Calculations on B2 AlCo (Pm-3m, no. 221) with PET-OMat-S (machine-learned potential) yield an isotropic shear modulus μ (Hill approximation) of 101.8 GPa, an aggregate Young's modulus Y (VRH) of 256.0 GPa, an elastic modulus C11 of 260.2 GPa, an elastic modulus C12 of 133.9 GPa, an elastic modulus C44 of 140.2 GPa and a polycrystalline Poisson's ratio ν (Hill average) of 0.258. Experiment gives it a Young's modulus of 294 GPa (B2). Calculations on Ga3Sc4BN8 (Pm, no. 6) with DFT (PBE) yield an average volume per atom of 12.4 Å^3/atom. Calculations on NbTi4N5 (C2/m, no. 12) (+2% strain applied along the [100] axis) with r2SCAN meta-GGA yield a calculated band gap of 0.00 eV. Calculations on a free-standing 2D crystal of Tl2PbGeTe2 (uniaxial strain of +2.4% parallel to the shortest primitive vector) with DFT (PBEsol) yield a mean nearest-neighbour (NN) spacing of 2.787 angstrom, a thickness excluding van der Waals radii of 9.133 angstrom, a shortest Tl–neighbor distance in the first coordination shell of 2.659 angstrom, a distance from thallium to the furthest atom in its first coordination sphere of 2.916 angstrom and a resulting in-plane strain in the transverse direction of -0.759 %. Calculations on Hf6C5 (C2/m, no. 12) with LAK yield a density of states within about 0.4 eV of the Fermi energy of 0.200 states/eV per atom. Calculations on BiSbTe3 (R3m) (at 8 GPa) with rSCAN yield a density of states within about 0.2 eV of the Fermi energy of 0.434 states/eV per atom. With MACE-MPA-0 (machine-learned potential), we obtain for SrReSbBi (I4/mmm, no. 139) (remark: doubtful: it relaxed to a cell whose proportions differ from the given one's by over 8%) an E_f of 0.02 eV/atom. With PBE0, we obtain for SiO2 (C2, no. 5) (-2% strain applied along the [010] axis) a calculated band gap of 8.32 eV. Experimentally, unstrained SiO2 (phase not stated) has a band gap of 9.0 eV (300 K). With DFT (PBE), we obtain for AlInN2 (Pmc21, no. 26) (remark: without LO-TO splitting) a highest optical phonon frequency at Γ of 693 1/cm. Calculations on nickeline (NiAs) (P63/mmc, no. 194) (pressurized to 5 GPa) with DFT-LDA yield a density of states within about 0.2 eV of the Fermi energy of 0.511 states/eV per atom. With DFT (PBE), we obtain for Al2SeS (Pmn21, no. 31) (+1% strain applied along the [001] axis) a lattice constant a of 3.747 angstrom, a b-axis lattice constant of 5.758 angstrom, a unit-cell parameter c of 9.459 angstrom, a crystallographic density Dx of 2.685 g/cm3, a mean nearest-neighbour (NN) spacing of 2.356 angstrom and a shortest Se–neighbor distance in the first coordination shell of 2.436 angstrom. Calculations on Mo3ReS8 (P-6m2) (-3.6% biaxial strain in the (0001) plane) with DFT-LDA yield a density of states within about 0.4 eV of the Fermi energy of 0.214 states/eV per atom. Calculations on NiCoMn2 (Pmmm, no. 47) (-1.5% (001) biaxial strain) with DFT (PBEsol) yield a distance from nickel to the furthest atom in its first coordination sphere of 2.477 angstrom and a strain along the (001) plane normal of 0.919 %. Calculations on Ti2Sr2P2OF2 (I4/mmm, no. 139) with SevenNet-0 (machine-learned potential) yield an E_f of -2.42 eV/atom. With MACE-MPA-0 (machine-learned potential), we obtain for CoTiSi (P-62m, no. 189) (-3% strain applied along the [1-100] axis) a strain energy per atom of 6.191 meV per atom and a tension-positive uniaxial stress of -5.224 GPa. With DFT (PBEsol), we obtain for Zn3CaO4 (Amm2, no. 38) (+1% (010) biaxial strain) a strain energy per atom of 1.415 meV per atom and a direction-averaged in-plane stress σip (positive for tension) of 1.781 GPa. Calculations on cristobalite-type BPO4 (I-4, no. 82) (-1% strain applied along the [110] axis) with DFT (PBE) yield an average volume per atom of 10.9 Å^3/atom. In the lab, unstrained BPO4 (I-4) shows a volume of 10.38 Å³/atom (diffraction). With EAM (force field), we obtain for Fe5Co3 (Im-3m) (+1.6% biaxial strain in the (001) plane) an average volume per atom of 11.5 Å^3/atom. With DFT (PBEsol), we obtain for W5Nb (Cmmm, no. 65) (pressurized to 3 GPa) a density of states within about 0.2 eV of the Fermi energy of 0.415 states/eV per atom. Calculations on Al with r2SCAN meta-GGA (remark: doubtful) yield a Fermi velocity averaged over the Fermi surface of 15.16 10⁵ m/s. Calculations on LaNiSi (I41md) (-2% biaxial strain in the (001) plane) with DFT-LDA yield a density of states within about 0.2 eV of the Fermi energy of 0.734 states/eV per atom, a strain energy per atom of 7.811 meV per atom and a direction-averaged in-plane stress σip (positive for tension) of -3.222 GPa. With DFT (PBE), we obtain for tetragonal BaNi2As2 (I4/mmm) (+1.5% uniaxial strain along [001]) a density of states within about 0.2 eV of the Fermi energy of 0.783 states/eV per atom. With DFT (PBE), we obtain for 2H delafossite GaCuO2 (-0.5% (0001) biaxial strain) a frequency of the lowest Γ-point optical mode (negative values denote imaginary frequencies) of 51.43 1/cm. Calculations on Na2ClBr (R-3m) (-1% biaxial strain in the (10-10) plane) with DFT (PBE) yield a frequency of the lowest Γ-point optical mode (negative values denote imaginary frequencies) of 87.78 1/cm, an average electronic part of the relative permittivity of 2.681 and a mean long-wavelength refractive index of 1.637.